Calculated properties

* IrAgSi2 in Pmn21, (100) surface, 3.6 Å film: PBEsol (remark: doubtful) work function 4.36 eV
* TiSn2SSe5 in Cm: PBE+D3(BJ) formation energy -0.59 eV/atom
* MgAl2H8 in P-3m1, sheet, 3 layers: PBE+D3(BJ) cleavage energy 0.39 J/m2
* V2AlC MAX phase in P63/mmc, (10-10) surface, 7.6 Å film: PET-OMat-S (machine-learned potential) surface energy 2.92 J/m2
* Sc3InN4 in I4/mmm, (100) surface, 6.8 Å film: r²SCAN mean distance to the nearest neighbour 2.221 Å, distance between the film's outermost nuclei 4.593 Å, shortest distance between two atoms 2.177 Å
* hexagonal Na6PBi in No. 187, neutral sodium vacancy (VNa) (3-fold site), 24 atoms per supercell: PBE+D3(BJ) (remark: doubtful: the moment doesn't fit the electron count, so bands are partly filled on this k-mesh) net spin moment of the cell 0.556 μB, largest spin moment on one atom 0.144 μB
* monoclinic Nb4AsP3 in No. 8, +1% (001) epitaxial strain, {101} in tetragonal indexing: LDA density of states within about 0.4 eV of the Fermi level 0.264 states/eV per atom
* Ti2AuCu in P4mm: PET-OMAD-S (machine-learned potential) formation energy -0.33 eV/atom
* Sn3N4 in P31c, S substituting for N (site 4 of 4), 1 in 16: PBEsol+D3 (remark: doubtful: it includes the strain energy of another functional's geometry) substitution energy -0.32 eV
* trigonal ZrAsBr in No. 156, free-standing 2D crystal, 1L: vdW-DF-cx (remark: doubtful) ionization potential 6.15 eV
* orthorhombic W2NbTaSi8 in No. 35: PBEsol formation energy -0.50 eV/atom
* Hf2Zr3S10, P substituting for S (site 2 of 5) in a sheet, 1 in 20: r2SCAN+D3(BJ)-ATM (remark: doubtful) net spin moment of the cell 0.333 μB, largest spin moment on one atom 0.069 μB
* wurtzite HgS in P63mc: PBEsol volume 25.5 Å³/atom [experiment: HgS (F-43m): volume = 25.05 Å³/atom (diffraction)]
* monoclinic PdPtGeSi in No. 6: r2SCAN+rVV10 (remark: doubtful: it includes the strain energy of another functional's geometry) formation energy -0.55 eV/atom
* rhombohedral Sn2Ni3S2 in No. 166: AM05 formation energy -0.42 eV/atom
* rhombohedral AuKC2N2 in No. 148, barium at the potassium position (BaK) (site 1 of 2), 1/6 substitution: PBE (remark: doubtful: the moment doesn't fit the electron count, so bands are partly filled on this k-mesh) net spin moment of the cell 0.534 μB, largest spin moment on one atom 0.013 μB
* SrZrO3 in Pnma, (100) surface, 5.8 Å film: optB88-vdW theoretical smallest direct gap 3.634 eV
* orthorhombic Sn2SSe in No. 38, free-standing 2D crystal, 1L: HSE06@PBE (remark: doubtful) electron affinity 3.03 eV
* Pb3SnTe3S in P4/mmm: PBE formation energy -0.35 eV/atom
* GeBiSbTe4 in R3m: rev-vdW-DF2 volume 31.9 Å³/atom
* monoclinic Nb2AsP (010) surface in No. 7, d_slab = 4.8 Å: PBE surface energy 1.66 J/m2
* orthorhombic Al2CuCo in No. 31: PET-OMat-S (machine-learned potential) volume 12.6 Å³/atom
* rhombohedral SrBaF4 in No. 166: PBE (remark: doubtful) hole mass (harmonic mean over directions) 4.059 m_e
* hexagonal Al9Fe2Ba in No. 191, neutral aluminum self-interstitial (Al_{i}), 24 atoms per supercell: LDA density of states within about 0.4 eV of the Fermi level 0.459 states/eV per atom